formula; space group; case; method; remark; result; measured
triclinic (SF₂)(CSOF₄); P1; -; r2SCAN+D4; -; magnetic moment per atom 0.00 μ_B/atom; -
rhombohedral TlSmS₂; R3̄m; -; HSE06; 4f levels left out; calculated E_g^dir 2.94 eV; -
tetragonal Li₅MnN₄; I4̄2m; -; HSE06; -; calculated E_g^dir 1.91 eV; -
orthorhombic NpSe₂ (neptunium diselenide); Immm; -; r2SCAN+rVV10; -; cell volume per atom 25.2 A^3/atom; -
tetragonal LaPdSi; I4₁md; -; r2SCAN; -; "density 6.75 g cm⁻³; energy relative to the most stable decomposition products -33 meV per atom; cohesive energy 5.22 eV atom⁻¹; density of states at the Fermi level 0.57 per eV per atom"; -
orthorhombic Li₃InCl₆ (lithium indium chloride); Fmmm; -; r2SCAN+rVV10; -; calculated E_g^dir 4.12 eV; -
orthorhombic RbBaI₃; Cmcm; -; HSE06; -; calculated E_g^dir 4.82 eV; -
monoclinic Co₂F₅; C2/c; -; a test of r2SCAN+U's magnetic order (no splitting calculated); -; HSE06-calculated average altermagnetic (AM) splitting of opposite-spin bands 0.000 eV; -
TmWO4Cl; P-1; -; HSE06; -; "density 6.29 g cm⁻³; energy relative to the most stable decomposition products 13 meV per atom"; -
monoclinic P₂H₃I₃; Cm; -; rev-vdW-DF2; -; density 3.75 g cm⁻³; -
rhombohedral BaTl₄SnPo₄; R3̄m; -; r2SCAN+rVV10; -; cell volume per atom 38.4 A^3/atom; -
rhombohedral RbBiHf₂O₆; R3; -; the Bethe-Salpeter equation (on r2SCAN's bands); -; "BSE-calculated electron–hole binding energy of the lowest-lying spin-singlet exciton 0.498 eV; energy of the first bright exciton relative to the lowest singlet exciton 0.000 meV; total oscillator strength of the lowest bright exciton 1.18 per nm³; oscillator strength of the first bright exciton along its strongest polarization direction 1.8 per nm³; energy of the lowest singlet exciton relative to the lowest triplet 202.8 meV"; -
trigonal ZrI₂ (zirconium diiodide); P3̄m1; -; r2SCAN+D3; -; cell volume per atom 31.2 A^3/atom; ZrI2 (P21/m): volume = 31.61 Å³/atom (diffraction)
tetragonal HoBi₂O₄Cl; P4/mmm; -; r2SCAN+rVV10; -; cell volume per atom 16.4 A^3/atom; volume = 16.46 Å³/atom (diffraction)
hexagonal ScPdIn; P6̄2m; -; r2SCAN; -; cell volume per atom 19.3 A^3/atom; -
trigonal Ni₂Al₂Si; P3m1; -; a calculation of the electrons' pair interaction (RPA screening on LDA's bands); -; Coulomb parameter μ 0.15; -
tetragonal NaFeS₂; I4̄2d; -; r2SCAN; -; "highest magnetic moment on any atom 3.40 μB; μ_0M_s 0.00 T; energetic preference for ferromagnetism over the lowest-lying alternative ordering -437 meV per magnetic atom"; -
Au2PS2; C2/m; -; r2SCAN+rVV10; -; "density 7.41 g cm⁻³; cohesive energy 3.57 eV atom⁻¹"; -
Cs3MnS4; I-43m; -; PBE; -; "highest magnetic moment on any atom 1.62 μB; μ_0M_s 0.00 T; energetic preference for ferromagnetism over the lowest-lying alternative ordering -4 meV per magnetic atom"; -
orthorhombic CuFeGeO₄; Imma; -; r2SCAN+rVV10; -; E_form -1.44 eV atom⁻¹; -
alpha-germanium telluride; R3m; spin-paired calculation; r2SCAN; -; E_form -0.03 eV atom⁻¹; GeTe (R3m): formation enthalpy = -7.8 kcal/mol (298 K)
tetragonal Tl₂SrCl₄; P4/mmm; -; r2SCAN; -; "density 5.23 g cm⁻³; energy relative to the most stable decomposition products 50 meV per atom; cohesive energy 3.45 eV atom⁻¹"; -
monoclinic N₂S₃O; P2₁; -; r2SCAN+D4; -; E_form 0.12 eV atom⁻¹; -
TmMg3; Pm-3m; -; r2SCAN; -; cell volume per atom 24.5 A^3/atom; -